* Bi3FeMo2O12 (space group C2/c): r2SCAN+rVV10 cell length a 16.856 Å, length of lattice vector b 11.567 Å, cell parameter along the c axis 5.256 Å, crystallographic angle β 107.52 deg
* B1 lanthanum monoselenide: r2SCANh cell length a 6.097 Å [measured: a = 6.066 Å (NaCl type)]
* zircon-type lutetium phosphate: LAK cell length a 6.830 Å, cell parameter along the c axis 5.989 Å [measured: a = 6.792, c = 5.955 Å (zircon)]
* cubic sodium tungstate: HSE06+D3 cell length a 9.008 Å [measured: a = 9.13 Å (298 K, time-of-flight neutron powder diffraction)]
* half-Heusler TiPtSn (space group F-43m, #216): RPBE cell length a 6.272 Å [measured: a = 6.16 Å (diffraction)]
* LiCu3TiS4 (space group P-43m, #215): r2SCAN+D4 cell length a 5.446 Å [measured: a = 5.506 Å (single crystal, 293 K, single-crystal X-ray diffraction)]
* euclase (BeAlSiO4(OH)): r2SCAN+D4 cell length a 4.620 Å, length of lattice vector b 14.279 Å, cell parameter along the c axis 4.766 Å, crystallographic angle β 100.22 deg [measured: c = 4.633 Å (euclase, monoclinic, single crystal, 300 K, P21/a setting, single-crystal XRD, on the paper's own axes)]
* TmZn (space group Pm-3m, #221): HSEsol cell length a 3.482 Å [measured: a = 3.515 Å (CsCl type, X-ray powder diffraction)]
* monoclinic potassium hexafluoroyttrate: r2SCANh cell length a 6.285 Å, length of lattice vector b 6.558 Å, cell parameter along the c axis 10.807 Å, crystallographic angle β 124.18 deg [measured: a = 6.338, b = 6.543 Å (single crystal, single-crystal X-ray diffraction, on the paper's own axes)]
* Ba2B6O9(OH)4 (space group P2_1, #4): vdW-DF2 cell length a 6.984 Å, length of lattice vector b 8.870 Å, cell parameter along the c axis 8.651 Å, crystallographic angle β 100.65 deg
* CsCu2I3 (space group Cmcm, #63): HSE06+D3 cell length a 10.249 Å, length of lattice vector b 12.795 Å, cell parameter along the c axis 5.991 Å [measured: a = 10.548, b = 13.172, c = 6.097 Å (diffraction, on the paper's own axes)]
* B2 ScRh (space group Pm-3m): PBE+D3 cell length a 3.187 Å [measured: a = 3.206 Å (experimental lattice constant quoted from earlier work)]